Computed values

crystal; space group; system; theory; remark; result; experiment
Li6Ga2Pb; P-3m1, #164; nonmagnetic calculation; r2SCAN; -; formation energy per atom -0.36 eV/atom; -
Ca2Pd2Ge; Fdd2, #43; -; r2SCAN; -; volume 21.4 Å³/atom; -
BaSr2Mn3O9; P4/mmm; -; r²SCAN+U; -; formation energy per atom -2.47 eV/atom; -
Ti3Nb2Ni9In5; C2; -; r2SCAN; -; "density ρ 8.50 g/cm^3; cohesive energy 4.53 eV/atom; electronic DOS g(EF) 0.88 per eV per atom"; -
KTlAl2O4; R3, #146; -; r2SCAN; -; formation energy per atom -2.57 eV/atom; -
Au2TeSe; Cm; -; r²SCAN+D4; -; "density ρ 9.80 g/cm^3; electronic DOS g(EF) 0.132 per eV per atom"; -
alpha-diiron trioxide; R-3c, #167; -; r²SCAN linear response, Monte Carlo; -; Néel point calculated by the linear-response method 1039 K; Néel temperature = 960 K
KY2Ti2O5S2; P4/mmm, #123; -; PBEsol+DMFT at 600 K, paramagnetic; -; "DMFT mass renormalization 1.7; electronic specific heat coefficient γ per formula unit from dynamical mean-field theory 29.9 mJ/(mol K²); largest instantaneous local magnetic moment along one axis from DMFT 1.26 μ_B; maximum persistent local moment μ_loc (one Cartesian component, paramagnetic DMFT) 0.3 μ_B; DMFT bandgap Eg in the PM phase 0.0 eV"; -
holmium trihydroxide (Ho(OH)3); Imm2, #44; -; r²SCAN+rVV10; -; volume 9.1 Å³/atom; Ho(OH)3 (P63/m): volume = 8.63 Å³/atom (diffraction)
KTaS3; P21/m, #11; -; r²SCAN+rVV10; -; theoretical bandgap 0.80 eV; -
Bi2MgHfO6; R3, #146; -; HSE06; -; theoretical bandgap 4.24 eV; -
potassium metaborate (KBO2); Cmc21, #36; -; r2SCAN; -; formation energy per atom -2.42 eV/atom; KBO2 (trigonal, R-3c): formation enthalpy = -982 kJ/mol
NaLiMnO2; Amm2, #38; -; PBEsol; -; net spin moment 0.00 Bohr magnetons per atom; -
Sr2Ti3O8; C2/m; -; the RPA on formation and cohesion (on PBEsol's orbitals); from hcp Ti; RPA formation energy -3.25 eV/atom; -
Ba2MnFeO6; R-3m, #166; -; r2SCAN; -; theoretical minimum direct band gap 0.83 eV; -
ThFe3Al2; P6/mmm, #191; -; r2SCAN; -; formation energy per atom -0.20 eV/atom; -
zinc metavanadate (ZnV2O6); I4122, #98; nonmagnetic calculation; r²SCAN+U; -; formation energy per atom -2.10 eV/atom; -
NaTiSb; P4/nmm, #129; -; r2SCAN; -; "density ρ 4.28 g/cm^3; decomposition energy (negative if stable) 54 meV atom⁻¹; cohesive energy 3.30 eV/atom; electronic DOS g(EF) 0.34 per eV per atom"; -
(Br2)(NH3)2; R-3m, #166; -; r²SCAN+D4; -; net spin moment 0.00 Bohr magnetons per atom; -
LiMnF3; Pnna, #52; -; PBE; -; volume 11.9 Å³/atom; -
PtTh2Cl2; R-3m, #166; -; r²SCAN+rVV10; -; volume 27.4 Å³/atom; -
GeAs2Te4; R-3m; -; PBE; -; theoretical bandgap 0.34 eV; -
TlAgF6; P-1; -; AFQMC on cohesion (with the RPA's size correction); -; "E_coh (AFQMC) 2.68 eV/atom; fraction of the cohesive energy due to electron correlation 55 %"; -
Ca2Al3O6; I-43m; -; r2SCAN; -; net spin moment 0.00 Bohr magnetons per atom; -